First-principles data

At the DFT-LDA level, NaCl-type InTe (-1% biaxial strain in the (001) plane) shows a V/N of 27.7 Å³ per atom. In the lab, unstrained InTe (Fm-3m) shows a volume of 29.22 Å³/atom (diffraction). According to PBE+U, BiO₈SmV₂ in I4̄m2 has a V/N of 14.7 Å³ per atom. At the MACE-MPA-0 (machine-learned potential) level, B2 RuSc in Pm3̄m (-3.6% uniaxial strain along [001]) shows a V/N of 16.3 Å³ per atom. Experiment gives unstrained RuSc (Pm-3m) a volume of 16.43 Å³/atom (diffraction). According to r2SCAN meta-GGA, ordered Hf₀.₇₅Zr₀.₂₅O₂ in P4̄2m has a V/N of 11.1 Å³ per atom. At the PBE+D3 level, Cs4SnPI3 in P-6m2 (+0.5% uniaxial strain along [0001]) shows a V/N of 59.2 Å³ per atom. At the DFT (PBEsol) level, GaAl3N4 in P-4m2 (at 15 GPa) shows a V/N of 10.0 Å³ per atom. According to r2SCAN meta-GGA, CsCl-type AlCo has a V/N of 11.2 Å³ per atom. According to PET-OMAD-S (machine-learned potential), Mo₄V in Fmmm has a V/N of 14.9 Å³ per atom. At the DFT-LDA level, demicheleite-(Br) (BiSBr) in Pnma (+2.25% uniaxial strain along [010]) shows a V/N of 25.9 Å³ per atom. Experiment gives unstrained BiSBr (Pnma) a volume of 26.00 Å³/atom (diffraction). According to PET-OMat-S (machine-learned potential), ordered NiGe₀.₂₅Si₀.₇₅ in R3 (-2.25% biaxial strain in the (10-10) plane) has a V/N of 11.7 Å³ per atom. At the DFT (PBEsol) level, C₆Si₅Sn in P3m1 (-4.5% uniaxial strain along [0001]) shows a V/N of 10.8 Å³ per atom. At the PET-OMat-S (machine-learned potential) level, face-centered cubic Cu shows a V/N of 11.8 Å³ per atom. When Cu (Fm-3m) is measured, the volume is 11.81 Å³/atom (diffraction). At the GFN1-xTB (tight binding) level, Ga6PN5 in P31m (+0.5% biaxial strain in the (0001) plane) shows a V/N of 14.5 Å³ per atom. At the DFT (PBEsol) level, HfOS in P2₁3 (-0.75% biaxial strain in the (001) plane) shows a V/N of 14.8 Å³ per atom. At the r2SCAN meta-GGA level, gamma′-Fe₃NPd shows a V/N of 11.4 Å³ per atom. At the SevenNet-0 (machine-learned potential) level, WSnGe2O8 in P2/m shows a V/N of 11.1 Å³ per atom.